Calculated properties

Fe2NiAs (iron nickel arsenide) (I-4, No. 82), (110) surface plane, 12.9 Å film
functional: r2SCAN meta-GGA
D(E) averaged from about 0.2 eV below to about 0.2 eV above EF: 0.614 states/eV per atom
DOS spin polarization near EF: -44.63 %
maximum local spin moment: 2.921 μB

Zr2TaSi2 (zirconium tantalum silicide) (P4/mbm, No. 127), (100) surface plane, 13.7 Å film
functional: HSE06 hybrid DFT
D(E) averaged from about 0.2 eV below to about 0.2 eV above EF: 0.552 states/eV per atom

BaPdAg2In4 intermetallic (R-3m, No. 166), (10-10) surface plane, 5.4 Å film
functional: optPBE-vdW
D(E) averaged from about 0.2 eV below to about 0.2 eV above EF: 0.481 states/eV per atom

La8Al2Ge (lanthanum aluminum germanide) (C2/m, No. 12), (001) surface plane, 13.4 Å film
functional: r²SCAN+SOC
D(E) averaged from about 0.2 eV below to about 0.2 eV above EF: 0.944 states/eV per atom

CePd2In intermetallic (P6_3/mmc, No. 194)
functional: HSE12s
remark: doubtful: the run may have ended in a false, metastable or unconverged electronic or spin state
D(E) averaged from about 0.2 eV below to about 0.2 eV above EF: 1.213 states/eV per atom
DOS spin polarization near EF: 57.54 %
maximum local spin moment: 0.631 μB
experimental value: ordered moment = 0.11 μB (for Ce, In NMR and NQR in the antiferromagnetic state)

Ni5Ga6 (Immm), (001) surface, 5.9 Å film
functional: DFT (PBEsol)
D(E) averaged from about 0.2 eV below to about 0.2 eV above EF: 0.572 states/eV per atom

MgScPt, (001) film, about 8 Å thick (on the ordered crystal's own axes)
functional: BLYP
D(E) averaged from about 0.2 eV below to about 0.2 eV above EF: 0.735 states/eV per atom

Fe4CoPt2Ni intermetallic (P4mm, No. 99), (110) surface plane, 3.8 Å film
functional: HSE06 hybrid DFT
D(E) averaged from about 0.2 eV below to about 0.2 eV above EF: 0.257 states/eV per atom
DOS spin polarization near EF: -1.56 %
maximum local spin moment: 3.604 μB

CaTi2Ir2 (I4/mmm), (100) surface, 8.4 Å film
functional: HSEsol+SOC
D(E) averaged from about 0.2 eV below to about 0.2 eV above EF: 0.512 states/eV per atom

Pd7Cu5, (100) film, about 7 Å thick ({10-10} on the underlying hexagonal axes)
functional: r2SCAN meta-GGA
D(E) averaged from about 0.2 eV below to about 0.2 eV above EF: 1.312 states/eV per atom

(010) Sc6AsS5 surface (C2/m, No. 12), 5.5 Å film
functional: r2SCAN meta-GGA
D(E) averaged from about 0.2 eV below to about 0.2 eV above EF: 0.466 states/eV per atom

La2NiAl4Ge2 (I4/mmm), (101) surface, 8.3 Å film
functional: HSE06 hybrid DFT
D(E) averaged from about 0.2 eV below to about 0.2 eV above EF: 0.366 states/eV per atom

Ti2NbAl9 intermetallic (Immm, No. 71), (001) surface plane, 5.7 Å film
functional: r²SCAN+rVV10+SOC
D(E) averaged from about 0.2 eV below to about 0.2 eV above EF: 0.736 states/eV per atom

TiAl5 intermetallic (C2/m, No. 12), (010) surface plane, 17.1 Å film
functional: v2-sregTM
D(E) averaged from about 0.2 eV below to about 0.2 eV above EF: 0.568 states/eV per atom

epsilon-Ni3N
functional: r²SCAN+rVV10
D(E) averaged from about 0.2 eV below to about 0.2 eV above EF: 0.570 states/eV per atom

Ta4W2Mo3 (P-3m1), (10-10) surface, 3.9 Å film
functional: HSE06 hybrid DFT
D(E) averaged from about 0.2 eV below to about 0.2 eV above EF: 0.703 states/eV per atom

Co4Pt3Pd2Ni intermetallic (P4/mmm, No. 123), (110) surface plane, 7.5 Å film
functional: r2SCAN meta-GGA
D(E) averaged from about 0.2 eV below to about 0.2 eV above EF: 0.927 states/eV per atom
DOS spin polarization near EF: -63.46 %
maximum local spin moment: 2.276 μB

PtAg5 intermetallic, (10-10) thin film, about 13 Å thick ({11-20} on the underlying hexagonal axes), with Hg for the outermost Ag
functional: BLYP
D(E) averaged from about 0.2 eV below to about 0.2 eV above EF: 0.278 states/eV per atom

VWMoRu (F-43m)
functional: r²SCAN+SOC
D(E) averaged from about 0.2 eV below to about 0.2 eV above EF: 0.907 states/eV per atom
mean Fermi velocity ⟨vF⟩: 3.415 10⁵ m/s

In2AuCoSb2 (indium gold cobalt antimonide) (R-3m, No. 166)
functional: DFT (PBEsol)
D(E) averaged from about 0.2 eV below to about 0.2 eV above EF: 0.474 states/eV per atom
isotropic shear modulus μ (Hill approximation): 28.91 GPa
Hill-averaged Young's modulus: 78.30 GPa
elastic stiffness coefficient c11: 128.9 GPa
elastic stiffness coefficient c12: 69.39 GPa
elastic stiffness coefficient c13: 69.55 GPa

Co8Pt3 intermetallic (C2/m, No. 12), (100) surface plane, 11.7 Å film
functional: r²SCAN+rVV10
D(E) averaged from about 0.2 eV below to about 0.2 eV above EF: 0.791 states/eV per atom
DOS spin polarization near EF: -69.05 %
maximum local spin moment: 2.183 μB

Ta2Ru (P4/mmm), (101) surface, 12.1 Å film
functional: DFT (PBEsol)
D(E) averaged from about 0.2 eV below to about 0.2 eV above EF: 0.958 states/eV per atom

Ta2Rh3 intermetallic (Fdd2, No. 43), (010) surface plane, 9.8 Å film
functional: HSE12s
D(E) averaged from about 0.2 eV below to about 0.2 eV above EF: 0.701 states/eV per atom

Ag2ZnF5 (silver zinc fluoride) (Cmcm, No. 63), (010) surface plane, 10.8 Å film
functional: r2SCAN meta-GGA
D(E) averaged from about 0.2 eV below to about 0.2 eV above EF: 0.490 states/eV per atom